{"formula": "bcc Nb", "lab value": "plasma energy = 7.21 eV (from infrared Drude fit, optical), product of resistivity and mean free path = 3.72 10⁻¹⁶ Ω m² (the material constant of Mayadas et al.)", "xc": "DFT-PBEsol", "D(E) averaged from about 0.2 eV below to about 0.2 eV above E_F [states/eV per atom]": 1.482, "mean carrier speed at the Fermi energy [10⁵ m/s]": 5.728, "directionally averaged bare plasma frequency [eV]": 9.455, "⟨ρλ⟩ (orientational average) [10⁻¹⁶ Ω m²]": 3.816}
{"formula": "In2Au", "sg": "Fm-3m", "case": "under biaxial strain of -2% in the (001) plane", "xc": "PBEsol+D3(BJ)", "D(E) averaged from about 0.2 eV below to about 0.2 eV above E_F [states/eV per atom]": 0.314, "mean carrier speed at the Fermi energy [10⁵ m/s]": 11.92, "average in-plane stress (tensile positive) [GPa]": -1.865}
{"formula": "ZrTaCu2", "sg": "P-6m2", "xc": "WC", "D(E) averaged from about 0.2 eV below to about 0.2 eV above E_F [states/eV per atom]": 0.627}
{"formula": "rocksalt TiC", "case": "under biaxial strain of +1.2% in the (001) plane", "xc": "DFT-PBEsol", "D(E) averaged from about 0.2 eV below to about 0.2 eV above E_F [states/eV per atom]": 0.152, "mean carrier speed at the Fermi energy [10⁵ m/s]": 5.585, "directionally averaged bare plasma frequency [eV]": 3.526, "ħω_p,ab [eV]": 3.554, "intraband plasma frequency ω_p (E ∥ c) [eV]": 3.469, "⟨ρλ⟩ (orientational average) [10⁻¹⁶ Ω m²]": 24.34}
{"formula": "TiSe", "sg": "P-6m2", "case": "at the lattice parameters of TiS", "xc": "DFT-PBE", "D(E) averaged from about 0.2 eV below to about 0.2 eV above E_F [states/eV per atom]": 0.180, "mean carrier speed at the Fermi energy [10⁵ m/s]": 2.633}
{"formula": "AlB2-type TiB2", "case": "under biaxial strain of -3% in the (0001) plane", "xc": "DFT-PBEsol", "D(E) averaged from about 0.2 eV below to about 0.2 eV above E_F [states/eV per atom]": 0.118, "directionally averaged bare plasma frequency [eV]": 3.970, "ħω_p,ab [eV]": 4.023, "intraband plasma frequency ω_p (E ∥ c) [eV]": 3.860, "⟨ρλ⟩ (orientational average) [10⁻¹⁶ Ω m²]": 21.64, "basal-plane ρλ [10⁻¹⁶ Ω m²]": 20.55}
{"formula": "cubic TaC", "lab value": "plasma energy = 7.9 eV (fit to optical phase data)", "xc": "DFT-PBE", "D(E) averaged from about 0.2 eV below to about 0.2 eV above E_F [states/eV per atom]": 0.322, "mean carrier speed at the Fermi energy [10⁵ m/s]": 9.456, "directionally averaged bare plasma frequency [eV]": 8.163, "⟨ρλ⟩ (orientational average) [10⁻¹⁶ Ω m²]": 7.061}
{"formula": "NiAs-type ScTe", "xc": "DFT-r2SCAN", "D(E) averaged from about 0.2 eV below to about 0.2 eV above E_F [states/eV per atom]": 0.700, "mean carrier speed at the Fermi energy [10⁵ m/s]": 3.653, "directionally averaged bare plasma frequency [eV]": 3.105, "ħω_p,ab [eV]": 2.595, "intraband plasma frequency ω_p (E ∥ c) [eV]": 3.932, "⟨ρλ⟩ (orientational average) [10⁻¹⁶ Ω m²]": 20.32}
{"formula": "hcp Sc", "sg": "P63/mmc", "case": "-4.5% strain along [0001], no Poisson relaxation", "xc": "DFT-PBEsol", "D(E) averaged from about 0.2 eV below to about 0.2 eV above E_F [states/eV per atom]": 1.709, "mean carrier speed at the Fermi energy [10⁵ m/s]": 2.799, "directionally averaged bare plasma frequency [eV]": 4.286, "ħω_p,ab [eV]": 3.480, "intraband plasma frequency ω_p (E ∥ c) [eV]": 5.557, "⟨ρλ⟩ (orientational average) [10⁻¹⁶ Ω m²]": 8.353}
{"formula": "AlNbTiC", "sg": "P-6m2", "xc": "DFT (LDA)", "D(E) averaged from about 0.2 eV below to about 0.2 eV above E_F [states/eV per atom]": 0.337}
{"formula": "Ba2N", "sg": "R-3m", "xc": "DFT (LDA)", "D(E) averaged from about 0.2 eV below to about 0.2 eV above E_F [states/eV per atom]": 0.683, "mean carrier speed at the Fermi energy [10⁵ m/s]": 2.781}
{"formula": "WTaGe4", "sg": "P4/mmm", "xc": "DFT-PBE", "D(E) averaged from about 0.2 eV below to about 0.2 eV above E_F [states/eV per atom]": 0.304}